First-principles data

| compound | symmetry | method | remark | result | experiment |
|---|---|---|---|---|---|
| (112)-oriented SmAuSb2 surface | P4/nmm, no. 129 | r²SCAN | - | work function 4.37 eV | - |
| Ti3V2Ge3 | P6_3/mcm, no. 193 | r²SCAN | - | shear modulus 90 GPa; Young's modulus 224 GPa | - |
| KLaNb2O7 | Amm2, no. 38 | r²SCAN+rVV10, harmonic | - | lowest optical phonon at Γ (negative if imaginary) by r2SCAN 58 cm⁻¹; highest phonon at Γ without the LO shift by r2SCAN 943 cm⁻¹; lowest phonon among the waves that double the cell (negative if imaginary) by r2SCAN -122 cm⁻¹; most imaginary phonon (negative, or 0 if there is none) by r2SCAN -122 cm⁻¹; top of the phonon spectrum by r2SCAN 961 cm⁻¹ | KLaNb2O7 (C222): highest zone-centre phonon 930 cm⁻¹ (powder, Raman) |
| TiV6Ge | Pm-3 | r²SCAN | - | density 6.45 g/cm³; energy above competing phases 86 meV/atom; cohesive energy 4.73 eV/atom; states at Fermi level 1.12 per eV per atom | - |
| AgAlSnSe4 | I-4, no. 82 | r²SCAN | - | density 4.92 g/cm³; energy above competing phases 4 meV/atom; cohesive energy 3.43 eV/atom | - |
| chalcopyrite CdGeP2 | I-42d | r²SCAN, at 300 K with vibrations | - | volume at 300 K with vibrations by r2SCAN 22.63 Å³ per atom | volume 22.15 Å³/atom (diffraction) |
| (111)-oriented Mn6CoRu surface | Cmmm, no. 65 | r²SCAN | - | surface energy 2.23 J/m2 | - |
| Y3Ge2 | P4/mbm, no. 127 | r²SCAN, for the best-conducting or the mean polarisation | above a zero of ε1 at 0.59 eV that is too damped to count | energy of the lowest plasmon for the best-conducting or the mean polarisation 14.86 eV | - |
| Sr2HfS4 | Pbam, no. 55 | ensemble Monte Carlo (on r²SCAN's valleys corrected by HSE06) | - | electron mobility along the field by Monte Carlo 42 cm²/(V s); mean energy of electrons at 20 kV/cm 0.043 eV; mean velocity of electrons over their first 50 nm at 20 kV/cm 0.08 10⁷ cm/s; drift velocity of electrons at 20 kV/cm 0.083 10⁷ cm/s | - |
| Mo2Si | P-31m, no. 162 | isotropic Eliashberg theory in r²SCAN | - | superconducting temperature by isotropic Eliashberg theory in r2SCAN 0.2 K | - |
| Ca4IrO6 | R-3c, no. 167 | time-dependent r²SCAN | - | main peak of electron energy loss by TDDFT 37.1 eV | - |
| Zr3Zn3C | Fd-3m, no. 227 | r²SCAN | - | volume 16.1 Å³/atom | - |